Computed values

crystal	space group	system	functional	remark	atomic volume [Å³/atom]	experiment
ordered Si₀.₅Ge₀.₅	P3m1	uniaxial strain ∥ [112̄0]: +1.2%	SCAN	-	21.5	-
cubic tantalum nitride	-	-	LAK	-	10.9	TaN (P6/mmm): volume = 11.31 Å³/atom (diffraction)
Ru₂AsS	Pmm2	under an applied pressure of 5 GPa	PBEsol	-	14.7	-
In₃Te₄	Fd3̄m	-	PBEsol	-	33.6	-
Ta	Im-3m	-	MS2	-	17.7	volume = 18.06 Å³/atom (diffraction)
Ag₇In₃	P3m1	(0001) plane strained biaxially by -0.75%	LDA	-	18.0	-
Al2AsSb	P-4m2	-	PBE	doubtful	26.8	-
Cd₃Zn₂S₃Se₂	Cm	-	Stillinger-Weber (force field)	-	23.8	-
InAlS3	R-3c	-	PBE	-	19.8	-
Hf₃AlC₂ MAX phase	-	-	r2SCAN	-	15.2	-
defect chalcopyrite zinc thiogallate	I4̄	-	r2SCAN	-	20.9	-
ReSSe	P6₃mc	under an applied pressure of 4 GPa	rev-vdW-DF2	-	17.3	-